triclinic Sr3TeO6 (P-1)
functional: HSE06 hybrid DFT
calculated band gap: 5.22 eV

tetragonal Os2Al3 (I4/mmm)
functional: r2SCAN meta-GGA
v_F (rms): 5.99 10⁵ m/s
ω_p,a: 5.15 eV
plasma frequency along the b axis: 5.15 eV
unscreened plasma frequency along c: 2.54 eV

triclinic MoTeO6 (P-1)
functional: r2SCAN+U
G: 86 GPa
Young's modulus of elasticity: 189 GPa

tetragonal Rh2TiIn (I4/mmm), (110) face
functional: r2SCAN meta-GGA
γ_surf: 2.08 J m-2

rhombohedral LuCuO2 (R-3m)
functional: optB86b-vdW
total magnetic moment per atom: 0.00 Bohr magnetons per atom

triclinic Na3LiMo6Se8 (P-1)
functional: r2SCAN meta-GGA
formation enthalpy: -0.87 eV/atom

monoclinic RbSn2As2 (C2/m)
functional: r2SCAN+rVV10
G: 24 GPa
Young's modulus of elasticity: 59 GPa

monoclinic MgZr4O9 (C2/m), interstitial Cu atom
functional: r2SCAN, against HSE06's band edges
donor depth below E_c: 1.49 eV
deepest defect level measured from the nearest band edge: 2.08 eV
acceptor CTL w.r.t. VBM: 3.81 eV

Sr3Ge7Si5O27 (P1)
functional: HSE06 hybrid DFT
formation enthalpy: -2.38 eV/atom

α-SnS (Pnma)
functional: HSE06 with spin-orbit coupling
calculated band gap: 1.12 eV
lab value: band gap 1.15 eV (orthorhombic layered, 80 K, optical absorption)

Mg2Sn5Te8 (P-3m1)
functional: r2SCAN meta-GGA
volume: 31.3 Å3/atom

tetragonal Cs2In2SiSe6 (I4/mcm)
functional: r2SCAN+rVV10
calculated band gap: 2.68 eV

orthorhombic Mo2C (Pnnm), (210) face
functional: r2SCAN meta-GGA
WF: 4.58 eV
lab value: Mo2C (phase not stated): work function 4.74 eV

monoclinic Ba3PdV4(PO4)8 (C2/m)
functional: r2SCAN+U
volume: 13.0 Å3/atom

YScC (F-43m)
functional: r2SCAN meta-GGA
B_0: 71 GPa

Mn5Sc3Ti4O16 (P2), neutral O vacancy, O-rich
functional: r2SCAN meta-GGA
defect formation enthalpy ΔH_f: 5.74 eV